First-principles data

Crystal & Symmetry & System & Method & Remark & Result & lab value \\
\hline
cubic CsO4Cl & - & +0.8% biaxial strain in the (001) plane & PET-MAD-S 1.6 (machine-learned potential) & - & atomic volume 20.4 Å^3/atom & unstrained CsO4Cl (F-43m): volume = 21.01 Å³/atom (diffraction) \\
trigonal Zn2SSe & P3m1, #156 & +1% biaxial strain in the (0001) plane, other dimensions held & PET-OMAD-S (machine-learned potential) & - & strain energy Es 2.108 meV/atom; mean biaxial stress (tension positive) 1.576 GPa & - \\
cubic Cs2PbCuBr6 & Fm-3m, #225 & - & DFT (LDA) & doubtful & DOS within ~0.2 eV of EF 0.228 states/eV per atom & - \\
SnGe2Si2 & R3m & -2.4% biaxial strain in the (0001) plane & DFT-PBE & - & εzz (z normal to the (0001) plane) 1.581 % & - \\